Computed values

crystal & symmetry & theory & cell volume per atom [Å³/atom] & measured \\
\hline
orthorhombic AlO(OH) & P2$_{1}$2$_{1}$2$_{1}$, no. 19 & r²SCAN & 7.0 & AlO(OH) (Pnma): volume 7.38 Å³/atom (diffraction) \\
KCuTe & P63/mmc & r²SCAN & 28.8 & - \\
orthorhombic BeCN$_{2}$ & Cmme, no. 67 & r²SCAN & 11.6 & - \\
trigonal Ta$_{3}$Se$_{2}$ & P$\bar{3}$m1, no. 164 & r²SCAN+rVV10 & 20.3 & - \\